Computed values

At the DFT-PBEsol level, CaSrAgGa (F-43m) (remark: without LO-TO splitting) shows a highest Γ-point phonon frequency of 162 cm^-1.
At the DFT (r2SCAN) level, NaAgCdSnO4 (I-4) shows a ρ of 5.506 g/cm³, an avg. NN distance r$_{NN}$ of 2.081 Å, a unit-cell edge length a of 4.923 Å, a unit cell dimension c of 10.60 Å and a mean distance d$_{avg}$ of the 4 nearest atoms from the Sn site of 1.966 Å.
At the DFT (r2SCAN) level, SnSe2O6 (P21/c) (+1.2% biaxial strain in the (100) plane) (remark: without LO-TO splitting) shows a highest Γ-point phonon frequency of 884 cm^-1.
At the HSEsol level, Zr$_{2}$Nb$_{2}$Pd (I4/mmm) shows a density of states N(E) averaged over approximately E$_{F}$ ± 0.2 eV of 0.796 states/eV per atom.
According to r2SCAN+D3(BJ)-ATM+SOC, ZrWSn$_{2}$S$_{8}$ (C2/m) has a density of states N(E) averaged over approximately E$_{F}$ ± 0.4 eV of 0.358 states/eV per atom.
At the hybrid DFT (HSE06) level, SnAs (P6$_{3}$/mmc) shows a volume of 23.9 Å³ per atom.
At the r2SCAN0 level, Ag$_{2}$HgGeS$_{3}$Te (Cm) ((001) biaxial strain, ε = -1.5%) shows a theoretical electronic band gap of 1.79 eV.
According to DFT (r2SCAN), InAl$_{3}$N$_{4}$ (P3m1) (uniaxial strain ∥ [0001]: +3%) (remark: without LO-TO splitting) has a highest Γ-point phonon frequency of 807 cm^-1.
According to DFT-PBEsol, Mg$_{3}$Zn$_{3}$S$_{2}$Te$_{3}$Se (Cm) (uniaxial strain ∥ [010]: +1%) has a total energy per atom referenced to zero strain of 0.447 meV per atom and a uniaxial stress (tension positive) of 0.549 GPa.
At the DFT-PBEsol level, BaSrMnTeO$_{6}$ (F$\bar{4}$3m) (remark: not the ground state; doubtful: the k-mesh, or the interpolation on it, may be too coarse) shows an ω$_{max}$(Γ) of the simulation cell of 558.5 cm^-1.
Measurements on ZnSe (F-43m) find a volume of 22.55 Å³/atom (diffraction). At the vdW-DF3-opt2 level, ZnSe (I4/m) shows a volume of 27.1 Å³ per atom.
According to DFT-PBEsol, Al$_{7}$GaC$_{2}$O$_{8}$ (Cm) has a ⟨ε$_{∞}$⟩ of 3.436 and a mean long-wavelength refractive index of 1.854.
At the DFT-PBEsol level, FrLuTe2 (P63/mmc) shows a theoretical minimum vertical band gap of 1.481 eV.
At the hybrid DFT (HSE06) level, In$_{2}$Al$_{3}$GaAs$_{4}$P$_{2}$ (Cm) (at 4 GPa) shows a maximum distance from P to its first-shell neighbors of 2.516 Å and a relative volume change of -4.854 %.
According to r2SCAN+rVV10, InGa$_{3}$AsBi$_{3}$ (Amm2) ((001) biaxial strain, ε = -0.5%) has a total energy per atom referenced to zero strain of 0.318 meV per atom and an average in-plane normal stress (+ tensile, − compressive) of -0.348 GPa.
At the DFT (LDA) level, Mg$_{2}$CuSn (F$\bar{4}$3m) (using the Li$_{2}$CuSn cell parameters) (remark: doubtful) shows a density of states N(E) averaged over approximately E$_{F}$ ± 0.2 eV of 0.365 states/eV per atom and a mean Fermi velocity ⟨v$_{F}$⟩ of 9.604 10⁵ m/s.
At the r2SCAN+SOC level, PbAg2SiS3Se (P1) shows a volume of 23.3 Å³ per atom.
At the rev-vdW-DF2 level, Ba2Mg3Ag (R-3m) shows a theoretical electronic band gap of 0.00 eV.
According to DFT (r2SCAN), Al$_{3}$NPAs (Imm2) (uniaxial strain ∥ [010]: -0.5%) has a theoretical electronic band gap of 0.82 eV.
According to hybrid DFT (HSE06), SnGe$_{3}$C$_{2}$ (P3m1) (at 2.5 GPa) has a theoretical electronic band gap of 0.00 eV.
According to MEAM (force field), B2 TiCo (Pm-3m) (+3% biaxial strain in the (110) plane, other dimensions held) (remark: without LO-TO splitting) has a highest Γ-point phonon frequency of 307 cm^-1.
As measured, Rb2SnCl6 (Fm-3m) has a volume of 28.94 Å³/atom (diffraction). According to PET-MAD-S 1.6 (machine-learned potential), vacancy-ordered double perovskite Rb$_{2}$SnCl$_{6}$ has a volume of 29.1 Å³ per atom.
At the MACE-MPA-0 (machine-learned potential) level, NiSbO$_{2}$ (C222$_{1}$) (remark: doubtful: it relaxed to a cell whose proportions differ from the given one's by over 8%) shows a lowest optical-branch frequency at the BZ center (negative for an imaginary mode) of -94.62 cm^-1.
According to MACE-MPA-0 (machine-learned potential), Al$_{5}$PBi$_{2}$Sb$_{2}$ (R3m) (remark: without LO-TO splitting) has a highest Γ-point phonon frequency of 383 cm^-1.